DFT results

cubic NbO (space group Pm3̄m), uniaxial [111] strain of +1%
functional: GGA-PBEsol
phonon-limited resistivity at 300 K: 15.0 μΩ cm
measured: unstrained NbO (Pm-3m): resistivity 21 μΩ cm (295 K)

tetragonal CaSiN₂ (space group I4̄2d)
functional: r²SCAN
remark: without LO-TO splitting
top optical phonon: 925 cm-1

tetragonal Y₂MoO₂ (space group I4/mmm)
functional: GGA-PBEsol
remark: not the ground state
bulk modulus: 82 GPa

trigonal NbMoS₃Se (space group P3m1)
functional: SCAN+rVV10
energy of formation: -1.04 eV/atom

SnHg5Se5Te (space group P3m1)
functional: r²SCAN
density of states within about 0.4 eV of the Fermi level: 0.310 states/eV per atom

tetragonal CdHfZn (space group I4mm)
functional: OFR2
energy of formation: -0.10 eV/atom

tetragonal SrCo₂Sn₂ (space group I4/mmm)
functional: r2SCAN+rVV10
volume: 20.6 Å³/atom

cubic Ti₃Ru (space group Fm3̄m)
functional: GGA-PBEsol
density of states within about 0.2 eV of the Fermi level: 1.773 states/eV per atom
mean Fermi velocity: 3.096 10⁵ m/s
shear modulus (Hill average): 47.85 GPa
Young's modulus (Hill average): 131.0 GPa
elastic constant C11: 234.7 GPa
elastic constant C12: 132.9 GPa

tetragonal CuIn₂AsSe₂ (space group I4̄m2), biaxial ε_∥ = -1.5%, (001) plane
functional: B1WC
calculated band gap: 0.39 eV

WC-type NbN, at a pressure of 7.5 GPa
functional: r²SCAN
elastic constant C33: 859.4 GPa
elastic constant C44: 244.2 GPa
Poisson's ratio (Hill average): 0.230
longitudinal speed of sound in a polycrystal: 9.045 km/s
transverse speed of sound in a polycrystal: 5.359 km/s
elastic Debye temperature: 803.7 K
measured: NbN (hexagonal epsilon-NbN, P63/mmc) at ambient pressure: Poisson's ratio 0.272 (ceramic, 300 K, ultrasonic interferometry), longitudinal speed of sound 8.77 km/s (ceramic, 300 K, ultrasonic interferometry), transverse speed of sound 4.91 km/s (ceramic, 300 K, ultrasonic interferometry); NbN (phase not stated) at ambient pressure: Debye temperature 309 K

La2Cr2O3S2 (space group I4/mmm)
functional: HSE
remark: not the ground state
volume: 16.7 Å³/atom

Ba5Au2O8 (space group I4/mmm)
functional: GGA-PBEsol
hole mass (harmonic mean over directions): 1.702 m_e
shear modulus (Hill average): 34.76 GPa
Young's modulus (Hill average): 92.42 GPa
elastic constant C11: 132.2 GPa
elastic constant C12: 104.5 GPa

tetragonal Ga₄CN₂O (space group I4̄2m)
functional: MACE-MPA-0 (machine-learned potential)
volume: 12.1 Å³/atom

Rb2ThSnS4 (space group P2/m)
functional: GGA-PBEsol
mean electron mass: 0.81 m_e

tetragonal ZnSn₄SeTe₄ (space group I4mm)
functional: SG4
calculated band gap: 0.00 eV

trigonal HfSn₂Se₆ (space group P3̄m1)
functional: HSE06+D3(BJ)
calculated band gap: 0.98 eV